DFT results

With r²SCAN, we obtain for Hf₂In₃C [P6₃/mmc] a heat of formation of -0.45 eV per atom.
Calculations on C₂HN₃Cl₄ [P1] with r2SCAN+D3 yield a heat of formation of -0.04 eV per atom.
With r²SCAN, we obtain for cesium zinc phosphate (CsZnPO₄) [P3̄] a V/N of 16.6 Å3/atom. As measured, CsZnPO4 (Pna21) has a volume of 16.83 Å³/atom (diffraction).
With r²SCAN, we obtain for CdPd₂F₆ [P2₁/c] a net magnetic moment μ of 0.00 μB per atom.
With r2SCAN+U, we obtain for FeMo₂O₇ [P1̄] a largest site-resolved magnetic moment of 3.47 Bohr magnetons, a saturation magnetisation μ_0M_s of 0.00 T and an E(lowest non-FM order) − E(FM) of -0.8 meV per magnetic atom.
Calculations on SrBi2Te2S2 [R-3m] with r2SCAN+rVV10 yield a heat of formation of -0.94 eV per atom.
With r²SCAN, we obtain for ScMgIn [P3m1] a V/N of 22.1 Å3/atom.
Calculations on Zr₅In₃B [P6₃/mcm] with GGA-PBEsol yield a heat of formation of -0.47 eV per atom.